formula; space group; case; method; remark; result; experiment
EuGd2O3; Imm2; -; MACE-MPA-0 (machine-learned potential); -; bulk modulus K 78 GPa; -
HfSnTe6Zr; P3m1; -; optB88-vdW; doubtful: it includes the strain energy of another functional's geometry; formation enthalpy -0.66 eV per atom; -
CdHgS4Zn2; Cm; -; MACE-MPA-0 (machine-learned potential); -; lowest Γ-point phonon frequency excluding acoustic modes (imaginary reported as negative) 34.68 cm-1; -
WMo2; C2/m; -; r2SCAN meta-GGA; -; density of electronic states g(E) within roughly 0.2 eV on either side of the Fermi level 0.488 states/eV per atom; -
HfZr3O8; Amm2; -; PBE0@PBE; -; calculated lowest direct bandgap 6.939 eV; -
B2 CuPd; Pm-3m; at 12 GPa; DFT (PBEsol); -; "unit cell dimension a 2.907 Å; mass density 11.48 g cm⁻³; mean nearest-neighbour distance 2.518 Å; minimum first-shell distance around Cu 2.518 Å; maximum first-shell bond length around copper 2.518 Å; volume strain εV -5.449 %"; CuPd (CsCl type (B2), Pm-3m) at ambient pressure: a = 2.995 Å
SeTeW; -; freestanding sheet; r2SCAN+rVV10; -; IP 4.98 eV; -
HfSiC2; R3m; -; SevenNet-l3i5 (machine-learned potential); without LO-TO splitting; ω_max(Γ) 800 cm-1; -
Br2CsISn perovskite; P4/mmm; +2% uniaxial strain along [110]; DFT (PBE); -; cell volume per atom 44.3 A^3/atom; -
AsBGaN; P-6m2; at 1 GPa; PBE+D3(BJ); doubtful; unit-cell parameter c 6.868 Å; -
HfO4Zr; P21212; -; SevenNet-0 (machine-learned potential); -; formation enthalpy -3.47 eV per atom; -
Sn2SiGe3; Cm; -; DFT (PBEsol); -; formation enthalpy 0.06 eV per atom; -
InGaAs2; P3m1; -1% biaxial strain in the (0001) plane; DFT (PBE); -; lowest Γ-point phonon frequency excluding acoustic modes (imaginary reported as negative) 44.21 cm-1; -
CrGa6Sn6Tm4; Im-3m; -; DFT (PBE); -; formation enthalpy -0.34 eV per atom; -
AsFe3O7; R3m; -; CHGNet 0.3.0 (machine-learned potential); -; cell volume per atom 12.8 A^3/atom; -
GeO4Si; I-4; -; PET-OMat-S (machine-learned potential); -; cell volume per atom 15.9 A^3/atom; -
SrTiO3; Amm2; -; DFT (PBE); without LO-TO splitting; ω_max(Γ) 543 cm-1; SrTiO3 (cubic perovskite, Pm-3m): highest zone-centre phonon = 546 cm⁻¹ (earlier experimental reports)
AsIn3P2; P3m1; -; GFN1-xTB (tight binding); -; lowest Γ-point phonon frequency excluding acoustic modes (imaginary reported as negative) 29.39 cm-1; -
KLi7O4; P-43m; -; MACE-MPA-0 (machine-learned potential); -; cell volume per atom 10.2 A^3/atom; -
FeAl; Pm-3m; at 5 GPa; r2SCAN meta-GGA; -; magnetic moment 0.38 μ_B/atom; -
CSi2; P3m1; -; BLYP; doubtful: it includes the strain energy of another functional's geometry; formation enthalpy 0.71 eV per atom; -
CoIrRu; P3m1; +1% uniaxial strain along [11-20]; PET-OMat-S (machine-learned potential); -; "energy relative to the unstrained structure 1.706 meV/atom; uniaxial stress (tension positive) 4.062 GPa"; -
AlGaN2; P3m1; +3.6% biaxial strain in the (0001) plane; DFT (PBE); -; cell volume per atom 11.9 A^3/atom; -
NiO; R-3m; +1.8% shear strain between [1-100] and [0001]; rigid-ion Morse (force field); -; "energy relative to the unstrained structure 1.061 meV/atom; shearing stress 2.045 GPa"; -
hexagonal Li3P; -; -; MACE-MPA-0 (machine-learned potential); without LO-TO splitting; ω_max(Γ) 438 cm-1; -
AlGa2N3; P3m1; +3% uniaxial strain along [11-20], other dimensions held; PW91; -; "harmonic average of the effective mass of holes over crystal directions 0.450 m0; energy relative to the unstrained structure 10.64 meV/atom; uniaxial stress (tension positive) 9.607 GPa"; -
BiSbSe2Te; -; freestanding sheet, -1% biaxial strain in its plane; optB86b-vdW; -; CBM depth below vacuum 4.81 eV; -
BaCaO6Zr2; Pm; -; MACE-MPA-0 (machine-learned potential); doubtful; "isotropic shear modulus μ (Hill approximation) 51.00 GPa; Young's modulus E in the Hill approximation 135.1 GPa; νH 0.324; vL (polycrystal) 6.269 km s⁻¹; speed of sound (shear waves, polycrystal) 3.197 km s⁻¹; Debye temperature from elastic constants 430.8 K"; -
hcp Tc; P63/mmc; -; DFT (PBE); -; "speed of sound (shear waves, polycrystal) 3.540 km s⁻¹; Debye temperature from elastic constants 483.6 K"; transverse speed of sound = 3270 m/s, or 3.27 km/s (hcp, polycrystal, 298 K), Debye temperature = 411 K (A3)
CdGeAs2; Aem2; -; DFT (PBEsol); -; cell volume per atom 25.1 A^3/atom; -
FeNbO6Sr2; P4/mmm; +4.5% biaxial strain in the (110) plane; optB86b-vdW; -; magnetic moment 0.39 μ_B/atom; -
Fe5Ni2; C2/m; -; EAM (force field); -; cell volume per atom 11.5 A^3/atom; -